Mn2SiO4 in Fd-3m
functional: DFT (PBEsol)
remark: not the ground state
volume per atom: 10.4 Å^3/atom
lab value: Mn2SiO4 (Pnma): volume = 11.62 Å³/atom (diffraction)